Simulation summary

According to r2SCAN, orthorhombic Nb14 Pd1 Pt1 (Cmmm, no. 65) has a calculated band gap of 0.00 eV.
At the HSE06 level, orthorhombic Ca1 O10 P2 V2 (Fdd2, no. 43) shows a sizes of the largest moments within atomic spheres (V) of 0.74 μB and a sizes of the largest moments within atomic spheres (O) of 0.12 μB. In the lab, it shows an ordered moment of 0.9 μB (powder, for V, 1.8 K, saturation magnetization per V).
At the r2SCAN+U level, Tl3Mn2SnF9 (P-3m1) shows a net magnetic moment of 0.00 μB per atom.
According to r2SCAN + spin-orbit coupling, triclinic Ag1 P1 S5 Ti1 (P-1, no. 2) has a r2SCAN gap with the coupling of 0.92 eV.
According to r2SCAN, orthorhombic ordered CaSn0.5Ge0.5 (Amm2, no. 38) has a calculated band gap of 0.00 eV.
According to r2SCAN, BaSr4Au2O8 (I4/mmm) has a distance to the next valence band of 0.12 eV.
At the r2SCAN level, La3Ir8Sn (R3m) shows a states at the Fermi level per eV per atom of its element (La 5d) of 0.33, a states at the Fermi level per eV per atom of its element (La 4f) of 0.061, a states at the Fermi level per eV per atom of its element (Ir 5d) of 1.20, a states at the Fermi level per eV per atom of its element (Sn 5s) of 0.074 and a states at the Fermi level per eV per atom of its element (Sn 5p) of 0.19.
According to r2SCAN+rVV10, rhombohedral Bi3 P1 (R3m, no. 160) has a resistivity times mean free path along worst axis of 125 ×10⁻¹⁶ Ω m².
According to r2SCAN+rVV10, orthorhombic Ba1 Co1 Pu1 Se3 (Cmcm, no. 63) has a mean Bader basin volume (Ba) of 26.9 Å³, a mean Bader basin volume (Co) of 14.8 Å³, a mean Bader basin volume (Pu) of 20.7 Å³ and a mean Bader basin volume (Se) of 31.8 Å³.
At the r2SCAN level, hexagonal Al1 Sc2 Zn3 (P63/mmc, no. 194) shows a resistivity times mean free path along worst axis of 17.9 ×10⁻¹⁶ Ω m² and a spin polarisation of current of 0.0 %.
According to r2SCAN, FeAl3 (Cmcm) has a bulk modulus of 117 GPa.
At the r2SCAN level, monoclinic ordered Hf0.5Ti0.5CoSb (Pm, no. 6) shows an electrons per atom (filled shells, Hf 5d) of 3.2, a band centre from the valence band top (filled shells, Hf 5d) of -2.18 eV, an electrons per atom (filled shells, Ti 3d) of 2.9, a band centre from the valence band top (filled shells, Ti 3d) of -1.39 eV, an electrons per atom (filled shells, Co 3d) of 8.1 and a band centre from the valence band top (filled shells, Co 3d) of -1.26 eV.